DFT results

| compound | space group | system | method | calculated band gap [eV] | experiment |
|---|---|---|---|---|---|
| As2OSr4 | I4/mmm | - | HSE06@PBE | 1.96 | - |
| SnTe2 | - | sheet, two layers, turned 180°, Te over Sn | DFT-LDA | 0.00 | - |
| Ta3Ti | Cmmm | - | DFT-LDA | 0.00 | - |
| CoFe4 | I4/m | - | WC | 0.00 | - |
| AlAs2GaIn2P2 | Pmm2 | 1 + 1 superlattice | HSE06@PBE | 1.46 | - |
| ordered W0.5Mo0.5S2 | P-6m2 | - | HSE06@PBE | 1.29 | W0.5Mo0.5S2 (alloy, P63/mmc): band gap = 1.4 eV (photoluminescence at ambient conditions) |
| Al4NiRhRu2 | Pmm2 | - | WC | 0.00 | - |
| ordered Zr0.5Ti0.5Se2 | P-3m1 | - | PBE+D3(BJ) | 0.00 | - |